DFT results

At the GAM level, HgZn3STe3 (P3m1) (+0.8% biaxial strain in the (10-10) plane) (remark: without LO-TO splitting) shows a maximum zone-center phonon frequency (no LO-TO splitting) of 270 cm^-1. According to r2SCAN, Ni2NbSi2 (P4/mbm) has a formation energy from the elements of -0.47 eV atom⁻¹. According to r2SCAN, MoW2Ta (Immm) (at 16 gigapascals) has an a of 3.133 Å, a b of 4.420 Å, a c-axis length of 8.922 Å, a density of 17.33 g/cm^3, a mean nearest-neighbour (NN) spacing of 2.700 Å and a shortest Ta nearest-neighbour distance of 2.709 Å. At the HSE06 level, HgCd5Se4Te2 (P3m1) (under uniaxial strain of +4.5% in the [11-20] direction) shows an atomic volume of 31.5 Å³/atom. According to PBEsol, Al2Ga2N3P (P3m1) (under uniaxial strain of +0.8% in the [1-100] direction) (remark: doubtful) has an electrical resistivity at 300 K of 31.5 micro-ohm cm. When SiO2 (P3221) is measured, the highest zone-centre phonon is 1157 cm⁻¹ (1.5 K, infrared reflectivity fit). According to LDA, alpha-quartz SiO2 (remark: without LO-TO splitting) has a maximum zone-center phonon frequency (no LO-TO splitting) of 1122 cm^-1. According to HSE06, TiVP (Pmmn) (remark: doubtful: it includes the strain energy of another functional's geometry) has a formation energy from the elements of -1.22 eV atom⁻¹. According to r2SCAN+D4, Cs4KCuO2Te (P4/mmm) has an atomic volume of 35.7 Å³/atom. According to r2SCAN, Na4Li2PSb (Amm2) (remark: without LO-TO splitting) has a maximum zone-center phonon frequency (no LO-TO splitting) of 554 cm^-1. When AlCuBr4 (P-42c) is measured, the optical gap is 4.39 eV (powder, diffuse reflectance onset). At the SCAN0 level, AlCuBr4 (I-4) shows a calculated direct band gap of 5.152 eV. According to PBEsol, Co2TiSc (Cmmm) has a calculated band gap of 0.00 eV. According to HSE06, CoTeI (Pmmn) (+2.4% [100] uniaxial strain, lateral dimensions fixed) has an electronic DOS in a window of about ±0.2 eV centered on the Fermi energy of 0.201 states/eV per atom. At the optB88-vdW level, Ru2WMg (P4/mmm) shows an electronic DOS in a window of about ±0.2 eV centered on the Fermi energy of 0.404 states/eV per atom and a mean Fermi velocity ⟨v_F⟩ of 4.032 10⁵ m/s. At the PET-MAD-S 1.6 (machine-learned potential) level, Al3Ir (Cmcm) shows an atomic volume of 15.0 Å³/atom. In the lab, WO2 (P21/c) shows a formation enthalpy of -589.9 kJ/mol. According to PBEsol, WO2 (P2_1/c) has a formation energy from the elements of -1.72 eV atom⁻¹. Measurements on TiBaO3 (tetragonal, P4mm) find a size of the birefringence of 0.072 (single crystal, at 546.1 nm). At the PBEsol level, rhombohedral TiBaO3 (remark: doubtful: two programs disagree under PBEsol) shows a refractive index difference n_e − n_o of -0.090. According to HSE06, AlCuCoIr (F-43m) has a magnetic moment of 0.40 μ_B/atom. According to PBEsol, TaAuO3 (R-3c) has an atomic volume of 12.0 Å³/atom. At the HSE06 level, SnCaSe2 (C2/m) shows a calculated band gap of 0.00 eV. At the MACE-MPA-0 (machine-learned potential) level, AlZrSr2O6 (Fm-3m) shows an atomic volume of 12.9 Å³/atom. According to PBEsol, InAl2NP2 (P3m1) (at 8 GPa) (remark: without LO-TO splitting) has a maximum zone-center phonon frequency (no LO-TO splitting) of 726 cm^-1. At the MACE-MPA-0 (machine-learned potential) level, Fe2CaSiP (I4mm) shows a G_VRH of 78.57 GPa, a Young's modulus (Voigt–Reuss–Hill average) of 191.2 GPa, a C11 of 218.7 GPa, a C12 of 62.93 GPa, a C13 of 74.95 GPa and a C33 of 157.5 GPa. At the AM05 level, NaLiBe2As2 (P-3m1) shows a B_0 of 46 GPa. According to PBEsol, LaTlSe2 (P63/mmc) has an atomic volume of 30.9 Å³/atom. According to HSE06+BSE, Ga2SrGe2O8 (P-3) has an exciton binding energy (lowest direct state) of 0.753 eV, an E_opt (first bright exciton) of 4.298 eV and a n_BSE(589 nm) of 1.771. At the r2SCAN level, BaEu4Sc (P4/mmm) shows a lowest zone-centre optic mode frequency (negative when imaginary) of 33.41 cm^-1. At the HSE03 level, CaCu2AgZn2 (P-3m1) shows a C33 of 70.60 GPa, a C44 of 26.05 GPa, a ν_VRH of 0.271, a longitudinal sound speed in the polycrystalline material of 4.037 km/s, a v_t (polycrystal) of 2.262 km/s and an elastic-constant Debye temperature T_D of 286.2 K. According to HSE06, InPd4Lu (F-43m) has a ν_VRH of 0.367, a longitudinal sound speed in the polycrystalline material of 4.049 km/s, a v_t (polycrystal) of 1.854 km/s and an elastic-constant Debye temperature T_D of 238.5 K. According to PBEsol+D3, antiperovskite Sr3SnO (Pm-3m) (-0.8% uniaxial strain along [001]) (remark: without LO-TO splitting) has a maximum zone-center phonon frequency (no LO-TO splitting) of 289 cm^-1. According to PBEsol, ferroelectric NbLiO3 (R3c) (under uniaxial strain of +1.2% in the [0001] direction) has a strain energy of 0.923 meV atom⁻¹ and an applied uniaxial stress (σ > 0 for tension) of 2.356 GPa. According to r2SCAN+rVV10, Ni5PTe2 (I4/mmm) has a calculated band gap of 0.00 eV. At the PBEsol level, Ti2NAs (P6_3/mmc) shows a lowest zone-centre optic mode frequency (negative when imaginary) of 128.8 cm^-1, a basal-plane ρ_e-ph at 300 K of 24.43 micro-ohm cm, a c-axis electron-phonon resistivity at 300 K of 23.30 micro-ohm cm, an electron-phonon coupling strength λ of 0.256 and a conduction-electron mean free path at 300 K of 9.610 nm.